First-principles data

[GGA-PBEsol] Li2TeF6(10-11) surface (P-31m), 9.6 Å slab: surface energy γ = 0.28 J/m2
[LDA+SOC] 6R-tantalum(IV) sulfide, Ce_Ta (site 2 of 2), on 1 of 8 sublattice sites: mean density of states in a window of roughly ±0.4 eV centred on E_F = 0.572 states/eV per atom
[GGA-PBEsol] InGaB2As2P2 (P1): E_mix (ref. InGaB2As4 and InGaB2P4, both Cm) = 14.21 meV atom⁻¹
[r²SCAN] YCu6Ga6 (C2/m), Hg substituting for Ga (site 3 of 3), 1 in 12: energy of substitution = 0.86 eV
[HSE] double perovskite strontium yttrium tantalate, Ru_Ta, on 1 of 4 sublattice sites: calculated largest energy gap near the Fermi level = 2.995 eV, calculated highest occupied to lowest unoccupied eigenvalue gap = 2.995 eV, net spin magnetic moment per cell = 3 μB [observed: undoped Sr2YTaO6 (P21/c): optical gap 4.7 eV (at room temperature, from the onset of optical absorption)]
[AM05] TaCo6Al (P4/mmm): magnetic moment per atom = 0.66 μB/atom
[GGA-PBEsol] BaAg2Ge2, (100) film, about 9 Å thick, with Cu for the outermost Ag: calculated energy gap = 0.00 eV
[rev-vdW-DF2] HfTaS2Te2 (P3m1): mean density of states in a window of roughly ±0.4 eV centred on E_F = 0.464 states/eV per atom